First-principles data

PBE gives KFe2As2 in I4/mmm (-1.5% [110] uniaxial strain) an average lateral strain of 0.410 %.

GFN1-xTB (tight binding) predicts that Co4GeSi3 in R3 (remark: without LO-TO splitting) has a maximum zone-center phonon frequency (no LO-TO splitting) of 411 cm-1.

rev-vdW-DF2 predicts that WMoO6 in Amm2 (+1.5% equibiaxial strain in (001)) has a cell volume per atom of 12.9 Å³ per atom.

PBE gives zinc-blende zirconium carbide in F-43m a theoretical smallest direct gap of 0.529 eV.

r²SCAN gives Ca2NiWO6 in I4/m a net magnetization of 0.20 μB per atom.

r²SCAN gives Cr3MoN2 in Imm2 (on the lattice of Ti3MoN2) (remark: doubtful) a density of states within about 0.2 eV of the Fermi energy of 0.801 states/eV per atom.

PBEsol gives CdZnSeTe in P3m1 (+1% equibiaxial strain in (0001)) a cell volume per atom of 28.4 Å³ per atom.

rev-vdW-DF2 predicts that PtWS4 in P2/m has a formation enthalpy of -0.43 eV atom⁻¹.

LDA predicts that AlBN2 in Cm (remark: doubtful: it includes the strain energy of another functional's geometry) has a formation enthalpy of -1.19 eV atom⁻¹.

HSE06@PBE predicts that a sheet of SnBiSbTe4 has a theoretical band gap Eg of 0.93 eV.

PET-OMAD-S (machine-learned potential) gives AlSn in P-6m2 (-4.5% uniaxial strain along [0001]) a cell volume per atom of 23.9 Å³ per atom.

HSE06@PBE predicts that ZnTe (zinc telluride) in F-43m (ε_biax = -1.5% in the (001) plane, all other strains zero) has a theoretical band gap Eg of 2.05 eV. In experiments on unstrained ZnTe (cubic, F-43m), the band gap is 2.25 eV (300 K).

rev-vdW-DF2 predicts that WHfTe4 in P3m1 has a density of states within about 0.2 eV of the Fermi energy of 0.338 states/eV per atom.

PBE predicts that CrVO2S2 in Cmmm has a net magnetization of 0.49 μB per atom.

PBEsol gives ZnGeN2 (zinc germanium nitride) in R3m (-2% [0001] uniaxial strain) a cell volume per atom of 11.4 Å³ per atom. When unstrained ZnGeN2 (Pna21) is measured, the volume is 11.40 Å³/atom (diffraction).

LDA predicts that CaCdMn2Bi4 in Pmm2 has a net magnetization of 0.02 μB per atom.